DFT results

Within r2SCAN+D4, delafossite CuAlO2 in R-3m (+0.8% uniaxial strain along [11-20]) is found to have a volume of 9.9 Å³ per atom. When unstrained CuAlO2 (R-3m) is measured, the volume is 10.04 Å³/atom (diffraction).
Within DFT (PBEsol), V3MoTi4C4 in R3m, No. 160 is found to have a volume of 11.9 Å³ per atom.
Within hybrid DFT (HSE06), AuRhS2 in R-3m is found to have a volume of 18.9 Å³ per atom.
2H-CuScO2 (+1% uniaxial strain along [0001]) was studied in DFT (r2SCAN), where its volume equals 12.7 Å³ per atom. When unstrained CuScO2 (P63/mmc) is measured, the volume is 12.74 Å³/atom (290 K, diffraction).
Ca2Zr3O8 in C2/m was studied in mBEEF, where its volume equals 14.5 Å³ per atom.
Within optB88-vdW, Cu2SrP in I-4m2, No. 119 is found to have a volume of 20.4 Å³ per atom.
InLa2Te in P4/mmm, No. 123 was studied in DFT-LDA, where its volume equals 32.3 Å³ per atom.
Within DFT-LDA, ordered In0.75Ga0.25SbSe in Cm, No. 8 is found to have a volume of 30.9 Å³ per atom.
Ru2Ir in Immm, No. 71 was studied in DFT (r2SCAN), where its volume equals 13.7 Å³ per atom.
CuCsSe in Cmcm, No. 63 (+2.4% uniaxial strain along [100]) was studied in hybrid DFT (HSE06), where its volume equals 38.3 Å³ per atom.
Within optPBE-vdW, Sc2Ca3O7 in I4/mmm, No. 139 is found to have a volume of 13.9 Å³ per atom.
Within DFT (r2SCAN), CdLiCsSe2 in I-4m2, No. 119 is found to have a volume of 28.8 Å³ per atom.